First-principles data

formula, space group, case, experiment, theory, remark, computed band gap [eV]
Sc3BiO, Pm-3m, -, -, DFT-HSE06, -, 0.00
MgSiBi2, P4/mmm, -, -, DFT-HSE06, -, 0.00
orthorhombic Ga6P4SbAs, #21, cell parameters taken from In6P4SbAs, -, rSCAN, -, 0.00
rhombohedral C4F6, #166, at p = 3 GPa, -, M08-SO, -, 10.65
HfV3Al2C2, P3m1, -, -, DFT-r2SCAN, -, 0.00
orthorhombic SnPb3S2Se2, #25, +1.5% strain applied along the [100] axis, -, DFT-r2SCAN, -, 0.26
Cs2Cu2Cd2Se3S, Cm, -, -, DFT-HSE06, -, 2.80
Mg6Te5Se, C2/m, +2.4% shear strain between [001] and [010], -, DFT (LDA), -, 0.16
tetragonal MnZnAsO, #129, collinear uudd ordering, -, DFT-r2SCAN, -, 0.00
pyrite-type SnO2, #205, -, "SnO2 (rutile, P42/mnm): band gap = 3.7 eV (0 K)", QSGW, -, 3.55
rhombohedral NiRu3Zr2, #166, -, -, DFT-HSE06, -, 0.00
orthorhombic CrW3B4, #44, -, -, PBEsol+DMFT, -, 0.00
rhombohedral Al2Ga4PSb5, #146, (10-10) plane strained biaxially by -3%, -, mTASK, -, 0.59
rhombohedral VZr3Se8, #166, -, -, DFT (LDA), -, 0.00
cubic antiperovskite Ca3GeO, #221, at p = 2 GPa, "Ca3GeO (Imma): optical gap = 0.8 eV (from a Tauc plot for a direct gap, at room temperature, by diffuse reflectance, on a pressed powder)", B3LYP, -, 0.97
NbInF3, Pm-3m, -, -, DFT-HSE06, "doubtful: a missing or small moment may come from starting with too little spin, or none", 0.00
CaAu2Sn7, I4/mmm, +1.5% uniaxial strain along [001], -, DFT-HSE06, -, 0.00
UPd2Si2, I4/mmm, "+3.6% biaxial strain in the (001) plane, other dimensions held", "unstrained UPd2Si2 (ThCr2Si2 type, I4/mmm): band gap = 0 eV (a metal, no gap)", LDA (VWN), -, 0.00
orthorhombic Al5NiPt2Co2, #38, +1.2% strain applied along the [010] axis, -, DFT-r2SCAN, -, 0.00
tetragonal WNbGe, #129, -, -, DFT-r2SCAN, -, 0.00
tetragonal MoSe2, #136, -, MoSe2 (P63/mmc): band gap = 1.09 eV (indirect), DFT (LDA), -, 0.00
CsMoSO6, P312, -, -, PBEsol+DMFT, -, 0.40
monoclinic BiLaSrBaO6, #8, -, -, B1WC, -, 3.55
monoclinic ordered KPt2Se0.5S2.5, #8, -, -, GW (G0W0@HSE06), -, 2.39
monoclinic InRuO4, #14, -, -, PBEsol+DMFT, -, 0.40
orthorhombic InPd4Ni, #65, at p = 1.5 GPa, -, HISS, doubtful: it relaxed to a cell whose proportions differ from the given one's by over 8%, 0.00
orthorhombic TaWTe4, #35, cell parameters taken from WTiTe4, -, OFR2, -, 0.00
orthorhombic Mg3P2O8, #64, (001) plane strained biaxially by -1%, -, DFT-PBEsol, -, 4.99
rhombohedral PdPt2Ca3Sr, #160, "R3m site ordering, fraction of unlike pairs = 50%", -, HISS, -, 0.00
Ti2Cr2CN3, Cmm2, +1% uniaxial strain along [001], -, DFT-HSE06, -, 0.00
tetragonal Co8Fe, #139, +2% strain applied along the [110] axis, -, DFT-HSE06, -, 0.00
tetragonal Pd7VGe2, #139, -, -, MS-B86bl, -, 0.00